Compound & Space group & Case & Functional & Result & measured \\
\hline
NaAu3Se2 & P-3m1 & - & HSE06 & net moment 0.0 μB per atom & - \\
RbLiMn2P2 & P4/nmm & - & r2SCAN+rVV10 & energy of formation -0.7 eV per atom & - \\
Cs4FeSbCl12 & P4/mmm & - & r2SCAN+U+rVV10 & volume 30 Å³ per atom & - \\
Yb2U7O3N6 & I4/mmm & - & r2SCAN & energy of formation -2.0 eV per atom & - \\
orthorhombic lanthanum cuprate & - & - & r2SCAN+rVV10 & volume 13 Å³ per atom & volume 13.58 Å³/atom (diffraction) \\
double perovskite barium manganese tungstate & - & - & r2SCAN+rVV10 & largest atomic moment 4.16 μB; magnetisation 0.00 T; lead of parallel spins over the best other order -18 meV per magnetic atom & ordered moment 4.5 μB (cubic double perovskite, for Mn, 2 K, neutron powder diffraction) \\
FeMo2O4 & I41/amd & - & r2SCAN+U & largest atomic moment 3.37 μB; magnetisation 0.00 T; lead of parallel spins over the best other order -167 meV per magnetic atom & - \\
NbMoB & Fmmm & - & PBE & volume 13 Å³ per atom & - \\
Mg2V3O5 & R3m & - & r2SCAN+U & largest atomic moment 2.19 μB; magnetisation 0.00 T; lead of parallel spins over the best other order -290 meV per magnetic atom & - \\
SrIrAs & P213 & - & r2SCAN & volume 23 Å³ per atom & - \\
YHf4N5 & P63/mmc & - & r2SCAN & volume 12 Å³ per atom & - \\
LiHfIrSn & F-43m & - & r2SCAN & bulk modulus 156 GPa & - \\
cadmium hexacyanoosmate(II) & P-31m & - & r2SCAN & net moment 0.0 μB per atom & - \\
ErPdGe & P-62m & - & PBE & density 9.93 g/cm³; energy above competing phases 80 meV/atom; states at Fermi level 0.34 per eV per atom & - \\
Na2Zn2O3 & P21/c & - & PBE & volume 13 Å³ per atom & volume 12.91 Å³/atom (diffraction) \\
GdCr3Si2 & P6/mmm & - & r2SCAN & density 6.11 g/cm³; cohesive energy 4.25 eV/atom; states at Fermi level 0.45 per eV per atom & - \\
TaIr7 & Fmmm & - & r2SCAN & net moment 0.0 μB per atom & - \\
CuNiO2 & C2/m & - & r2SCAN & energy of formation -0.9 eV per atom & - \\
orthorhombic beryllium silicon nitride & Pna21 & - & a fit to the RPA's screening (on r2SCAN's bands) & inverse range of the screening 1.49 Å⁻¹ & - \\
Mn4FeAl8 & Immm & - & r2SCAN & volume 14 Å³ per atom & - \\
Cu6ZrWS8 & F-43m & - & HSE06 & theoretical least direct gap 2.37 eV & - \\
Co2TeO6 & P312 & - & r2SCAN+U & largest atomic moment 3.03 μB; magnetisation 0.00 T; lead of parallel spins over the best other order -38 meV per magnetic atom & - \\
NiTeSe & P-3m1 & - & r2SCAN & theoretical band gap 0.0 eV & - \\
Lu3AlO6 & R3 & - & HSE06 & theoretical least direct gap 6.17 eV & - \\
Li2Sn & Fm-3m & - & PBE & volume 24 Å³ per atom & - \\
Ni2Mn3O6 & C2 & - & r2SCAN+U & largest atomic moment 4.16 μB; magnetisation 0.00 T; lead of parallel spins over the best other order -57 meV per magnetic atom & - \\
Cs2HgNi2S4 & Fmmm & - & r2SCAN & density 4.81 g/cm³; energy above competing phases 140 meV/atom; cohesive energy 3.25 eV/atom & - \\
Ba2MnFeO6 & R-3m & - & PBE+U & theoretical least direct gap 0.98 eV & - \\
W2Mo2O11Cl2 & C2 & - & r2SCAN+rVV10 & shear modulus 31.8 GPa; Young's modulus 76.3 GPa & - \\
sodium metasilicate & Cmc21 & without spin polarization & HSE06 & theoretical band gap 5.7 eV & - \\
Zn3Ta2O8 & C2/c & - & r2SCAN & volume 12 Å³ per atom & volume 12.26 Å³/atom (diffraction) \\
LaNbO4 & I41/amd & - & PBE & density 4.88 g/cm³; energy above competing phases 38 meV/atom; cohesive energy 7.07 eV/atom & LaNbO4 (monoclinic, C2/c): density 5.906 g/cm³ (powder, X-ray density, XRD unit cell) \\